Calculated properties

AK13 gives Na2InGaTe4 (I-4) a mean electronic relative permittivity of 4.933 and a long-wavelength refractive index (mean over directions) of 2.221.
r2SCAN+D4 gives gallium arsenate (GaAsO4) (I41/amd) a mean electronic relative permittivity of 3.965, a long-wavelength refractive index (mean over directions) of 1.991 and a birefringence (extraordinary less ordinary index) of 0.140.
DFT-LDA predicts that strontium peroxide (SrO2) (Cmcm) has a mean electronic relative permittivity of 2.877 and a long-wavelength refractive index (mean over directions) of 1.696.
DFT (r2SCAN) predicts that Na3LiH4Se4 (P1) has a mean electronic relative permittivity of 2.838 and a long-wavelength refractive index (mean over directions) of 1.685.
r2SCAN+D3(BJ)-ATM gives Rb4HCl3 (Cmmm) a mean electronic relative permittivity of 2.320 and a long-wavelength refractive index (mean over directions) of 1.523.
DFT-LDA predicts that Ti2Pt2GeC (R3m) (remark: doubtful) has a mean electronic relative permittivity of 20.01 and a long-wavelength refractive index (mean over directions) of 4.473.
r2SCAN+D3(BJ)-ATM predicts that Ag2SiS3 (Cc) (-2% uniaxial strain along [010]) has a mean electronic relative permittivity of 6.267 and a long-wavelength refractive index (mean over directions) of 2.503.
DFT (PBEsol) gives NaHf2N3 (P-3m1) a mean electronic relative permittivity of 7.641, a long-wavelength refractive index (mean over directions) of 2.764 and a birefringence (extraordinary less ordinary index) of -0.783.
DFT (r2SCAN) predicts that La2AlGaO6 (R-3) has a mean electronic relative permittivity of 4.483, a long-wavelength refractive index (mean over directions) of 2.117 and a birefringence (extraordinary less ordinary index) of -0.032.
r2SCAN+D3(BJ) predicts that KNaNb2O6 (Pm) (-0.75% biaxial strain in the (001) plane) has a mean electronic relative permittivity of 4.786 and a long-wavelength refractive index (mean over directions) of 2.188. Experiment gives Na0.5K0.5NbO3 (alloy, Amm2) a refractive index of 2.247 (film, at 670 nm, in the basal plane, 298 K, waveguide refractometry). Experiment gives unstrained KNaNb2O6 (alloy, Amm2) an electronic permittivity of 4.8 (99% dense, 295 K, oscillator fit to infrared reflectivity and THz spectra).
r2SCAN+D3(BJ) gives CaMgSe2 (C2/m) a mean electronic relative permittivity of 4.411 and a long-wavelength refractive index (mean over directions) of 2.100.
DFT (r2SCAN) gives CsMgSbBr6 (P312) (at 1.5 GPa) a mean electronic relative permittivity of 3.473, a long-wavelength refractive index (mean over directions) of 1.863 and a birefringence (extraordinary less ordinary index) of -0.154.
DFT (PBEsol) predicts that Ca2InSbO6 (C2/m) has a mean electronic relative permittivity of 4.328 and a long-wavelength refractive index (mean over directions) of 2.080.
DFT (PBEsol) gives RbScF2Cl2 (P4/mmm) a mean electronic relative permittivity of 2.739, a long-wavelength refractive index (mean over directions) of 1.655 and a birefringence (extraordinary less ordinary index) of 0.144.
AK13 gives SrGaH5 (P21) a mean electronic relative permittivity of 3.166 and a long-wavelength refractive index (mean over directions) of 1.779.
r2SCAN+D3(BJ) gives Mg2Zn3SSe4 (R3m) a mean electronic relative permittivity of 5.293, a long-wavelength refractive index (mean over directions) of 2.301 and a birefringence (extraordinary less ordinary index) of -0.043.